Computed values

PBE+D3(BJ) gives rhombohedral AlGaO3 (space group R3m) (-1% biaxial strain in the (0001) plane) a unit cell dimension a of 2.989 Å, a unit-cell parameter c of 20.16 Å, a ρ of 4.621 g/cm3, an average nearest-neighbor distance of 1.849 Å, a shortest bond length from Ga to its first coordination sphere of 1.831 Å and a distance from gallium to the furthest atom in its first coordination sphere of 1.839 Å.
GGA-PBEsol predicts that NaCl-type barium telluride has a unit cell dimension a of 6.949 Å, a ρ of 5.244 g/cm3, an average nearest-neighbor distance of 3.474 Å, a shortest bond length from Ba to its first coordination sphere of 3.474 Å and a distance from barium to the furthest atom in its first coordination sphere of 3.474 Å. When BaTe (Fm-3m) is measured, a = 6.986 Å (NaCl type) and the density is 5.13 g/cm³ (298 K).
GGA-PBEsol gives tetragonal AlLiGeO4 (space group I-4) a theoretical band gap of 4.0 eV.
HSE06@PBE predicts that calcite (calcium carbonate) (at 10 GPa) has a theoretical minimum direct energy gap of 7.466 eV.
AM05 predicts that hexagonal AuScO2 (space group P63/mmc) (on the lattice of ScAgO2) has a theoretical band gap of 1.6 eV.
r²SCAN predicts that tetragonal Al2RuCo (space group P4/mmm) (1 + 1 superlattice) has an electronic density of states near the Fermi level (within about 0.4 eV) of 0.489 states/eV per atom, a Voigt–Reuss–Hill shear modulus of 126.5 GPa, an E_VRH of 314.8 GPa, an orientationally averaged unscreened plasma frequency of 5.452 eV, an intraband plasma frequency ωp (E ∥ ab) of 5.655 eV and an intraband plasma energy for polarisation parallel to the c axis of 5.023 eV.
HSE06@PBE gives zinc-blende GaN (space group F-43m) a theoretical minimum direct energy gap of 3.030 eV. Measurements on it find a band gap of 3.23 eV (cubic, 300 K).
GGA-PBEsol gives zinc-blende cadmium selenide (+2.4% biaxial strain in the (111) plane, other dimensions held) a strain-induced change in total energy of 10.44 meV atom⁻¹ and a mean in-plane stress σ∥ (positive = tensile) of 2.587 GPa.
r²SCAN gives tetragonal ScLaP2 (space group P4/mmm) an average volume per atom of 24 Å^3/atom.
GGA-PBEsol gives B1 cadmium sulphide a ρ of 6.075 g/cm3, an average nearest-neighbor distance of 2.703 Å, a unit cell dimension a of 5.406 Å and a shortest distance between cadmium and a neighbouring atom of 2.703 Å. In experiments on it, a = 5.464 Å (powder). In experiments on CdS (hexagonal, P63mc), the density is 4.826 g/cm³ (single crystal, 298 K).
revPBE+D3(BJ) predicts that rock-salt SrO (space group Fm-3m) has an average volume per atom of 17 Å^3/atom. As measured, it has a volume of 14.99 Å³/atom (diffraction).
MACE-MPA-0 (machine-learned potential) gives silver subfluoride (Ag2F) (space group P-3m1) a lowest Γ-point phonon frequency excluding acoustic modes (imaginary reported as negative) of 79.24 1/cm.
PET-OMat-S (machine-learned potential) gives trigonal B2NP (space group P3m1) (-0.75% biaxial strain in the (0001) plane) an average volume per atom of 9 Å^3/atom.
GGA-PBEsol predicts that tetragonal WNbSi4 (space group P4/mmm) (on the lattice of VWSi4) has a resistivity ρ at 300 K of 13 μΩ-cm.
GGA-PBEsol predicts that tetragonal VTi2CN2 (space group I4/mmm) has a formation energy per atom of -1.4 eV per atom.
r²SCAN predicts that cubic copper (space group Fm-3m) (+2% uniaxial strain along [111]) has a 300 K lattice-scattering resistivity in the basal plane of 1.731 μΩ-cm, a ρph(300 K) along c of 1.804 μΩ-cm, an electron-phonon coupling parameter of 0.128 and an electronic MFP λe (T = 300 K) of 38.98 nm. Experiment gives unstrained Cu (Fm-3m) a resistivity of 1.67 μΩ cm (293 K, bulk) and an electron–phonon coupling constant of 0.08 (femtosecond pump-probe reflectivity). Experiment gives unstrained Cu (fcc, Fm-3m) a resistivity of 1.67 μΩ cm (293 K).